Calculated properties

hybrid DFT (HSE06) predicts that tetragonal Cu₂Se (#96) has a calculated band gap of 1.27 eV. When Cu2Se (phase not stated) is measured, the band gap is 1.2 eV.
hybrid DFT (HSE06) gives cubic Y₂MnSe₄ (#227) a calculated band gap of 2.02 eV.
hybrid DFT (HSE06) predicts that orthorhombic AgCoF₄ (#65) has a calculated band gap of 2.12 eV.
DFT (r2SCAN) predicts that Ga2Sn3 (R-3c) has a calculated band gap of 0.00 eV.
DFT (r2SCAN) gives rhombohedral Ta₂Be₁₇ (#166) a calculated band gap of 0.00 eV.
DFT (r2SCAN) gives tetragonal Ti₂AuSn (#123) a calculated band gap of 0.00 eV.
DFT (r2SCAN) gives tetragonal Sc₂ZrGa₉ (#123) a calculated band gap of 0.00 eV.
r2SCAN+rVV10 predicts that orthorhombic Y₅Sb₂Te₂ (#64) has a calculated band gap of 0.00 eV.
hybrid DFT (HSE06) gives hexagonal BaZnOSe (#186) a calculated band gap of 3.07 eV.
hybrid DFT (HSE06) predicts that tetragonal Na₅NiO₂S (#123) has a calculated band gap of 2.80 eV.
r2SCAN+rVV10 predicts that orthorhombic Bi₂CuScSe₅ (#36) has a calculated band gap of 0.73 eV.
hybrid DFT (HSE06) gives Fe3Ge2O8 (P21/c) a calculated band gap of 1.77 eV.
hybrid DFT (HSE06) predicts that tetragonal KLi₂PSe₄ (#121) has a calculated band gap of 2.31 eV.
hybrid DFT (HSE06) predicts that orthorhombic Cu₂PdSn (#59) has a calculated band gap of 0.00 eV.
hybrid DFT (HSE06) gives Fe3P6O20 (C2221) a calculated band gap of 1.05 eV.
hybrid DFT (HSE06) gives triclinic C₁₆H₁₄S₂ (#2) a calculated band gap of 4.23 eV.
DFT (r2SCAN) gives BiZrSbO6 (P-31c) a calculated band gap of 2.64 eV.
hybrid DFT (HSE06) predicts that tetragonal BaNbO₂N (#99) has a calculated band gap of 2.74 eV. In the lab, BaNbO2N (alloy, Pm-3m) shows a band gap of 1.7 eV.
hybrid DFT (HSE06) gives La3AlS6 (Cmc21) a calculated band gap of 3.06 eV.
DFT (r2SCAN) gives monoclinic RbGd(NH₂)₄ (#15) a calculated band gap of 3.08 eV.
hybrid DFT (HSE06) gives monoclinic C₈H₁₂O₆P₂ (#14) a calculated band gap of 5.51 eV.
hybrid DFT (HSE06) predicts that tetragonal Ba₂Pd₄PtSn₃ (#115) has a calculated band gap of 0.00 eV.
hybrid DFT (HSE06) predicts that monoclinic MgSc₂F₈ (#12) has a calculated band gap of 8.70 eV.
hybrid DFT (HSE06) gives tetragonal Ni₅Zn₂Ge (#139) a calculated band gap of 0.00 eV.